IrSbS in P21/c by r²SCAN => conduction-band effective mass 0.68 m₀
MnFe₃C₄ in Pmm2, fixed MnFe₃B₄ cell by r²SCAN (remark: doubtful: a control may not isolate what it is meant to, or may not be quite as described) => D(E) averaged from about 0.2 eV below to about 0.2 eV above EF 0.516 states/eV per atom, spin polarization near EF -6.03 %, largest local magnetic moment (spin contribution) 2.699 Bohr magnetons, local orbital moment on the most magnetic species -0.002 Bohr magnetons
AgGaS₂ (silver gallium disulfide) in R3̄m by HSE06 => atomic volume 20.6 Å3/atom; vs experiment: AgGaS2 (I-42d): volume 21.15 Å³/atom (diffraction)
CoNi₃Sn₂ in P3̄m1, -2.4% (0001) biaxial strain by HSE06 => D(E) averaged from about 0.2 eV below to about 0.2 eV above EF 0.425 states/eV per atom, strain energy Es 20.90 meV atom⁻¹, mean in-plane normal stress in the tension-positive convention -10.88 GPa